First-principles data

Within MS2, a freestanding sheet of HfSe₂ (hafnium diselenide) is found to have a valence band maximum below the vacuum level of 5.83 eV.
Within DFT-HSE06, a (10-10)-oriented film of ZnSe (zinc selenide) (ca. 10 Å thick, outermost selenium exchanged for oxygen) is found to have a valence band maximum below the vacuum level of 6.02 eV.
Within HSE06@PBE, the (100) facet of Ga₃PAsSb (space group Imm2) (thickness t = 8.2 Å) is found to have a valence band maximum below the vacuum level of 4.99 eV.
The (11-20) surface of GaAlPSb (space group P3m1) (4.1 Å film) was studied in DFT-HSE06, where its valence band maximum below the vacuum level equals 5.88 eV.
Within HSE06@PBE, a freestanding sheet of WSSe (space group Cm) (2-layer) (remark: doubtful) is found to have a valence band maximum below the vacuum level of 5.43 eV.
The (010) facet of SnSi₂Ge₃ (space group Imm2) (film thickness: 12.1 Å, termination: H) was studied in DFT-PBE, where its valence band maximum below the vacuum level equals 3.93 eV.
The (001) facet of rocksalt silver chloride (thickness t = 10.9 Å) was studied in TPSS, where its valence band maximum below the vacuum level equals 5.49 eV. Experimentally, AgCl (Fm-3m) has an ionisation energy of 7.55 eV (UPS).
Within HSE06@PBE, the (10-10) surface of wurtzite ZnO (space group P63mc) (11.4 Å film) is found to have a valence band maximum below the vacuum level of 7.24 eV. Measurements on it find an ionisation energy of 8 eV ((10-10) face).